## PbFe2TeO6 (Cmc21)
r²SCAN+U results
computed band-gap energy: 2.40 eV

## Nb2CuAl3 (P63/mmc)
r2SCAN results
computed band-gap energy: 0.00 eV

## Ti3WN6 (P2/m)
r2SCAN results
computed band-gap energy: 0.00 eV

## magnesium nickel carbide (MgNi3C) (Pm-3m)
r2SCAN results
computed band-gap energy: 0.00 eV
experiment: band gap = 0 eV (a metal, no gap)

## As2Cu11O16 (P-1)
r²SCANh results
computed band-gap energy: 1.33 eV

## lithium copper niobium sulfide (LiCu2NbS4) (I-4)
HSE06 results
computed band-gap energy: 2.98 eV

## PdGeS3 (Pbam)
HSE06 results
computed band-gap energy: 2.41 eV

## Cs12Pb12B12Se37 (P1)
HSE06 results
computed band-gap energy: 2.72 eV

## Ag2RhSe5Si (P2_1/m)
r²SCAN+rVV10 results
computed band-gap energy: 0.79 eV

## francium potassium antimonide (Fr2KSb) (F-43m)
r²SCAN+rVV10 results
computed band-gap energy: 0.89 eV

## intermetallic CsRbAu2 (I4_1/acd)
HSE06 results
computed band-gap energy: 1.07 eV

## Li16FeTi6NbSi8O39(O2) (Pm)
HSE06 results
computed band-gap energy: 3.34 eV

## FeAsTe (P21/c)
HSE06 results
computed band-gap energy: 0.00 eV

## CuInMnO5Zn2 (R3m)
r²SCAN+U results
computed band-gap energy: 0.68 eV

## SF2 (P42/mnm)
HSE06 results
computed band-gap energy: 2.47 eV

## Al2As2GaNaSe2 (P-4m2)
HSE06 results
computed band-gap energy: 2.14 eV

## K2ZnSn (P63/mmc)
r²SCAN+rVV10 results
computed band-gap energy: 0.00 eV

## calcium hafnium germanide (CaHfGe2) (R-3m)
r2SCAN results
computed band-gap energy: 0.00 eV

## silver bromide (AgBr) (F-43m)
HSE06 results
computed band-gap energy: 2.43 eV
experiment: AgBr (Fm-3m): band gap = 2.5 eV (powder, UV-vis diffuse reflectance)

## tin niobium selenide (SnNb2Se4) (P-3m1)
r²SCAN+rVV10 results
computed band-gap energy: 0.00 eV

## magnesium manganese iron sulfide (MgMnFeS3) (Cc)
r²SCAN+rVV10 results
computed band-gap energy: 0.62 eV

## CmPS3 (P-1)
HSE06+D3 results
computed band-gap energy: 2.88 eV

## GaNO6Zn2 (P-3)
r²SCAN+rVV10 results
computed band-gap energy: 2.72 eV

## hafnium iron cobalt nitride (Hf3FeCo2N) (P4mm)
r2SCAN results
computed band-gap energy: 0.00 eV